First-principles data

MgMn2Zn in P3m1
functional: r²SCAN
bulk modulus B0: 62 GPa

Ta6Mo12Ga5AlB24 in Pmmm
functional: r²SCAN
shear modulus of elasticity: 124.7 GPa
Young's modulus (Y): 324 GPa

Cu5FeSc2Ga3AlO13 in P3m1
functional: r2SCAN+U
decomposition energy (negative if stable): 67 meV atom⁻¹

CdLi2Ge in P63/mmc
functional: r2SCAN+D4
density: 4.52 g/cm^3
decomposition energy (negative if stable): -20 meV atom⁻¹
DOS at EF: 0.07 per eV per atom

HfMnNiZn2Ge4 in Cm
functional: r²SCAN
remark: the magnetic order is undecided
magnetic moment: 0.36 Bohr magnetons per atom

FeF3 in I-4
functional: r2SCAN+U
mean atomic volume: 16.5 Å³/atom
measured: FeF3 (R-3c): volume 12.98 Å³/atom (diffraction)

SrRu4O12 in Im-3
functional: r²SCAN
density: 5.62 g/cm^3
decomposition energy (negative if stable): 162 meV atom⁻¹
E_coh per atom: 4.74 eV atom⁻¹
DOS at EF: 0.26 per eV per atom

Hf2GeO6 in I41/a
functional: r²SCAN
formation enthalpy: -3.13 eV atom⁻¹

NbHfO4 in I41md
functional: GGA-PBEsol
largest local moment: 0.45 μ_B
μ0M: 0.16 T
modulus of the electron spin polarization P(EF): 90 %
magnetic energy difference ΔE = E_other − EFM (lowest-energy other order): 19 meV per magnetic atom

GeV2Se5 in P21/m
functional: r2SCAN+rVV10
remark: the magnetic order is undecided
largest local moment: 1.47 μ_B
μ0M: 0.17 T
modulus of the electron spin polarization P(EF): 64 %
magnetic energy difference ΔE = E_other − EFM (lowest-energy other order): 0.0 meV per magnetic atom

FeLiP2O7 in P-1
functional: r2SCAN+U
formation enthalpy: -2.23 eV atom⁻¹

Pd3Mn2S6 in R-3m
functional: r²SCAN
magnetic moment: 0.73 Bohr magnetons per atom